Simulation summary

Calculations on MoNi (P4/nmm) (in the unit cell of TaNi) with HISS yield a density of states within about 0.2 eV of the Fermi energy of 0.988 states/eV per atom and a mean Fermi velocity ⟨vF⟩ of 3.082 10⁵ m/s.
With r2SCAN+rVV10, we obtain for Sc2Ni2Si (Immm) a density of states within about 0.2 eV of the Fermi energy of 0.723 states/eV per atom.
With AM05, we obtain for NbMnRu2 (P4/mmm) a density of states within about 0.2 eV of the Fermi energy of 0.546 states/eV per atom, a mean Fermi velocity ⟨vF⟩ of 3.795 10⁵ m/s, a degree of spin polarisation around EF of 46.47 % and a maximum local spin moment of 3.254 Bohr magnetons.
With HSE06+D3(BJ), we obtain for TiMoS3Se (P3m1) (uniaxial [11-20] strain of +0.75%) a density of states within about 0.2 eV of the Fermi energy of 0.178 states/eV per atom, a strain energy per atom of 0.568 meV atom⁻¹ and a uniaxial stress (tension positive) of 1.357 GPa.
With r2SCAN, we obtain for Mn (R-3m) ((0001)-plane biaxial strain: +2%) a density of states within about 0.2 eV of the Fermi energy of 1.372 states/eV per atom, a mean Fermi velocity ⟨vF⟩ of 2.797 10⁵ m/s, a strain energy per atom of 15.04 meV atom⁻¹ and an average in-plane normal stress (+ tensile, − compressive) of 10.98 GPa.
Calculations on Mg2Pd2Al (Immm) (+1% uniaxial strain along [001]) with LAK yield a density of states within about 0.2 eV of the Fermi energy of 0.360 states/eV per atom.
Calculations on In2AlAs3 (Cm) (in the unit cell of In2AlSb3) with r2SCAN yield a density of states within about 0.2 eV of the Fermi energy of 0.324 states/eV per atom.
With LDA (VWN), we obtain for ScTaC2 (R-3m) a density of states within about 0.2 eV of the Fermi energy of 0.151 states/eV per atom and a mean Fermi velocity ⟨vF⟩ of 5.886 10⁵ m/s.
Calculations on L10 FePt (at 3 GPa) with SCAN yield a density of states within about 0.2 eV of the Fermi energy of 0.574 states/eV per atom, a mean Fermi velocity ⟨vF⟩ of 5.751 10⁵ m/s, a degree of spin polarisation around EF of -51.79 % and a maximum local spin moment of 3.225 Bohr magnetons. Experimentally, FePt (P4/mmm) has an ordered moment of 2.8 μB (for Fe, by neutron diffraction, on a bulk sample).
Calculations on ordered AgBr1.5Cl0.5 (Pm) with rVV10+SOC yield a density of states within about 0.2 eV of the Fermi energy of 0.689 states/eV per atom.
With MVS, we obtain for LaPdPt4 (Cmmm) a density of states within about 0.2 eV of the Fermi energy of 0.697 states/eV per atom.
With r2SCAN, we obtain for SrCuAsF (P4/nmm) (sheared by +3.38% between the [100] and [001] axes) a density of states within about 0.2 eV of the Fermi energy of 0.359 states/eV per atom, a strain energy per atom of 2.733 meV atom⁻¹ and a τ_shear of 1.425 GPa.